According to r2SCAN, the (101̄0) surface of hP6-WB₂ (5.0 Å film) has an electronic DOS in a window of about ±0.2 eV centered on the Fermi energy of 0.479 states/eV per atom.
According to PBEsol, tetragonal PrTiGe (P4/nmm, No. 129) has an a of 4.015 Å, a unit-cell edge length c of 7.767 Å, a mass per unit volume of 6.933 g/cm³, a mean nearest-neighbour distance of 2.791 Å and a shortest interatomic distance d_min of 2.680 Å. In the lab, it shows a = 4.117, c = 7.872 Å (diffraction).
At the PET-OMat-S (machine-learned potential) level, tetragonal PbSiGe₆ (I4̄, No. 82) shows a formation energy from the elements of 0.11 eV/atom.
At the HSE06 level, substitutional Bi on the P site in hexagonal PdWP₂ (P6₃/mmc, No. 194) (1 in 16) shows a substitutional energy of 2.60 eV.